V4SSeTe6, sheet by r2SCAN+D3(BJ) => density of states within about 0.2 eV of the Fermi level 0.439 states/eV per atom, spin polarisation near the Fermi level -8.12 %, largest spin moment on one atom 1.366 μB
Cu2RhCoAl4 (space group P4/mmm) by RPBE => spin polarisation near the Fermi level -18.65 %, largest spin moment on one atom 0.552 μB
TaRuCoAl (space group P4mm) by MACE-MPA-0 (machine-learned potential) => elastic constant C44 94.70 GPa, Poisson's ratio (Hill average) 0.311, longitudinal speed of sound in a polycrystal 5.671 km/s, transverse speed of sound in a polycrystal 2.971 km/s, elastic Debye temperature 410.6 K
Ti4CN3 (space group Pmmm), at 6 gigapascals by PBE => density of states within about 0.4 eV of the Fermi level 0.349 states/eV per atom
Cu2In (space group P63/mmc), using the Au2In cell parameters by PBE => mean distance to the nearest neighbour 2.833 Å, mean distance from the Cu site to its first shell of neighbours 3.070 Å
SnSb2Se2Te2 (space group R3m), +1% uniaxial strain along [1-100] by LDA => volume 28 Å³ per atom
CSi7 (space group Amm2), -1.2% (100) biaxial strain by LDA => density of states within about 0.2 eV of the Fermi level 0.090 states/eV per atom, energy relative to the unstrained cell 3.686 meV/atom, mean in-plane stress, positive in tension -2.884 GPa
In2AlBi3 (space group P3m1) by LDA => elastic constant C33 75.93 GPa, elastic constant C44 17.49 GPa, Poisson's ratio (Hill average) 0.300, longitudinal speed of sound in a polycrystal 3.096 km/s, transverse speed of sound in a polycrystal 1.656 km/s, elastic Debye temperature 168.9 K
K3Sr (space group Pm-3m) by optB88-vdW => bulk modulus 4 GPa
FePd (space group R-3m), at 1.5 gigapascals by CHGNet 0.3.0 (machine-learned potential) => volume 14 Å³ per atom
rutile-type CaBr2 by r2SCAN => melting point 909.9 K [experiment: melting point = 1015 K (CRC Handbook value)]
Pb3Si4C3Ge4 (space group R3m) by rVV10 => density of states within about 0.4 eV of the Fermi level 0.308 states/eV per atom
Ba2PbSnO6 (space group P4/mmm) by r2SCAN+rVV10 => density of states within about 0.2 eV of the Fermi level 0.183 states/eV per atom
NbTe2, 2D sheet by PBE => density of states within about 0.2 eV of the Fermi level 1.023 states/eV per atom
Sn4PbGe3 (space group Pm) by MACE-MPA-0 (machine-learned potential) => volume 31 Å³ per atom
PbSnSSe (space group Pmm2), -4.5% uniaxial strain parallel to [001] by PBEsol => lattice constant a 4.284 Å, lattice constant b 5.918 Å, lattice constant c 4.083 Å, density 7.008 g/cm³, mean distance to the nearest neighbour 2.872 Å, shortest distance from Se to its first shell of neighbours 2.945 Å
Cu3NbSe3S (space group R3m) by PBEsol => hole mass (harmonic mean over directions) 0.569 m_e
AuAlMo2O8 (space group P2) by PET-MAD-S 1.6 (machine-learned potential) (remark: without LO-TO splitting) => top optical phonon 815 cm⁻¹
CaAs2O6 (space group P-31m) by PBE => lattice constant a 4.919 Å, lattice constant c 5.156 Å, density 4.393 g/cm³, mean distance to the nearest neighbour 1.927 Å [experiment: a = 4.826, c = 5.082 Å (powder X-ray diffraction)]
Ga4TeSe2S (space group R3m), +4.5% biaxial (0001) strain at constant perpendicular cell length by optB88-vdW => calculated smallest direct gap 0.466 eV
Zr2Se3S3, sheet by PBE (remark: doubtful) => electron affinity 4.7 eV
Li3Sb (space group Fm-3m), on the lattice of Li3Bi by PBEsol => mean distance to the nearest neighbour 2.877 Å, mean distance from the Sb site to its 8 nearest neighbours 2.877 Å
rocksalt ScBi by PET-MAD-S 1.6 (machine-learned potential) (remark: without LO-TO splitting) => top optical phonon 180 cm⁻¹
ScTe (space group P63/mmc), +3% uniaxial strain parallel to [0001] by AM05 => energy relative to the unstrained cell 3.418 meV/atom, uniaxial stress, positive in tension 1.562 GPa
WMoS6 (space group Amm2) by LDA => calculated band gap 0.0 eV
CaCu5-type LaCo5, at 12 gigapascals by PBE => net moment 1.1 μB per atom [experiment: LaCo5 (CaCu5 type, P6/mmm) at ambient pressure: saturation moment per atom = 1.18 μB (4.2 K)]
NbP (space group Fm-3m) by r2SCAN (remark: doubtful: it includes the strain energy of another functional's geometry) => energy relative to the I41md structure 410.2 meV/atom
NiAgCu4 (space group Pm) by SevenNet-l3i5 (machine-learned potential) => shear modulus (Hill average) 35.74 GPa, Young's modulus (Hill average) 98.47 GPa
Ge2V2Te5 (space group P-3m1), [1-100], [11-20] shear strain component = +4.5% by LDA => density of states within about 0.2 eV of the Fermi level 0.855 states/eV per atom, spin polarisation near the Fermi level 94.75 %, largest spin moment on one atom 2.546 μB
In3GaN4 (space group P-43m) by MACE-MPA-0 (machine-learned potential) => lowest optical phonon at the zone centre (negative if imaginary) 115.5 cm⁻¹
InNaSe (space group P4/mmm) by SevenNet-0 (machine-learned potential) => volume 33 Å³ per atom
CsLuS2O8 (space group C2/m), +1% biaxial strain in the (100) plane by MACE-MPA-0+D3(BJ) (machine-learned potential) => energy relative to the unstrained cell 0.633 meV/atom, mean in-plane stress, positive in tension 0.548 GPa